Computed values

compound & space group & case & theory & remark & result & lab value \\
\hline
trigonal Al2LaCaSi2 & P-3m1 & substitutional Hf impurity at the Ca site (Hf_Ca), sublattice concentration 1/4 & DFT (PBEsol) & - & electronic density of states near the Fermi level (within about 0.4 eV) 0.382 states/eV per atom & - \\
tetragonal CuPt2Ti & I4/mmm & substitutional Ta impurity at the Ti site (Ta_Ti), with 12.5% tantalum & DFT (r2SCAN) & - & a-axis lattice constant 3.924 Å; c-axis lattice parameter 7.451 Å; ⟨d⟩ from the doped site to its 12 NNs 2.737 Å; volume change per atom 0.524 % & - \\
trigonal Sn2Ir2Zn & P-3m1 & (11-20) facet, 8.7 Å thin film & PET-MAD-S 1.6 (machine-learned potential) & - & surface formation energy 1.27 J m-2 & - \\
SrAg4Zn & P3m1 & Ca substituting for Sr, 1 in 9 & DFT (r2SCAN) & - & electronic density of states near the Fermi level (within about 0.4 eV) 0.381 states/eV per atom & - \\
trigonal GaFeCsF6 & P312 & (11-20) facet, 8.1 Å thin film & DFT (r2SCAN) & - & valence band maximum below the vacuum level 4.28 eV & - \\
tetragonal GaIr3Y2Si4 & P-4m2 & substitutional Al impurity at the Ga site (Al_Ga), sublattice concentration 1/4 & r²SCAN+D3(BJ)-ATM+SOC & - & ΔE_sub -0.54 eV & - \\
tetragonal BiPd5Mg4 & P4/mmm & (101) facet, 9.5 Å thin film & DFT (LDA) & doubtful: it includes the strain energy of another functional's geometry & surface formation energy 1.60 J m-2 & - \\
tetragonal PtFe2Ta & I-4m2 & substitutional Mn impurity at the Fe site (Mn_Fe) (site 1 of 2), sublattice concentration 1/18 & DFT (PBEsol) & - & electronic density of states near the Fermi level (within about 0.4 eV) 0.898 states/eV per atom; spin polarization near the Fermi level -43.88 %; total magnetic moment per cell 32.71 Bohr magnetons; highest spin magnetic moment among all atomic sites 2.408 Bohr magnetons & - \\
tetragonal AlIn4Ti5 & P4/mmm & (101) facet, 5.8 Å thin film & r²SCAN+SOC & - & electronic density of states near the Fermi level (within about 0.2 eV) 1.460 states/eV per atom & - \\
triclinic ZrSiP2 & P1 & substitutional Te impurity at the P site (Te_P) (next to 1 Si), sublattice concentration 1/14 & PET-OMAD-S (machine-learned potential) & - & ΔE_sub 1.39 eV & - \\
rhombohedral NiCo2Ru & R3m & (11-20) facet, 7.6 Å thin film & PET-OMat-S (machine-learned potential) & - & surface formation energy 2.38 J m-2 & - \\
rhombohedral TiBaO3 & R3m & substitutional Mg impurity at the Ti site (Mg_Ti), sublattice concentration 1/7 & MGGAC & - & theoretical widest DOS gap near the Fermi level EF 2.864 eV; theoretical energy gap between occupied and unoccupied states 0.000 eV & undoped TiBaO3 (P4mm): band gap 3.4 eV \\
hexagonal PtRu4 & P63/mmc & substitutional Pd impurity at the Pt site (Pd_Pt), with 12.5% palladium & optB88-vdW & - & electronic density of states near the Fermi level (within about 0.4 eV) 0.950 states/eV per atom & - \\
InGaTe3 & C2 & (100) surface, 19.1 Å film & WC & doubtful: the cell's symmetry or starting geometry may have kept it from a lower structure & electron affinity (EA) 4.53 eV & - \\
trigonal CuLaMgP2 & P3m1 & (11-20) facet, 8.2 Å thin film & mBEEF & - & valence band maximum below the vacuum level 3.99 eV & - \\
monoclinic Bi2Ba4O & P21/m & neutral vacancy on the Ba sublattice (V_Ba) (site 2 of 3), 28-atom cell, chemical potentials of the pure elements & r²SCAN+D3(BJ) & doubtful: the cell, or its vacuum, may be too small for this result & defect formation enthalpy ΔHf 3.72 eV & - \\
tetragonal RhCs2Br5 & P4/mmm & - & DFT (PBEsol) & - & mean atomic volume 35.7 Å^3/atom & - \\
LuVO4 & C2/c & Bi substituting for V, 1 in 4 & DD-r²SCANH & - & theoretical widest DOS gap near the Fermi level EF 4.030 eV; theoretical energy gap between occupied and unoccupied states 4.030 eV & undoped LuVO4 (I41/amd): band gap 3.87 eV (luminescence excitation spectra) \\
Cs2NiCl5 & I4mm & (100) surface, 18.0 Å film & DFT (r2SCAN) & - & surface formation energy 0.14 J m-2 & - \\
monoclinic YLiBr4 & P2/m & - & DD-PBE0 & - & theoretical bandgap 5.37 eV & - \\
LaInO & P4/nmm & neutral In-on-La antisite, 24-atom cell & DFT (r2SCAN) & - & mean outward displacement of first-shell atoms from the defect site -0.048 Å; largest host-atom relaxation distance 0.585 Å & - \\
orthorhombic Pt2KRbO4 & Amm2 & (010) facet, 11.8 Å thin film & MACE-MPA-0 (machine-learned potential) & - & surface formation energy 0.19 J m-2 & - \\
orthorhombic Mg2EuSi2 & Fmmm & - & DFT (r2SCAN) & - & total magnetic moment per atom 1.43 μB/atom & - \\
orthorhombic GaAu2Sr5 & Fmmm & - & HISS & - & electronic density of states near the Fermi level (within about 0.4 eV) 0.590 states/eV per atom & - \\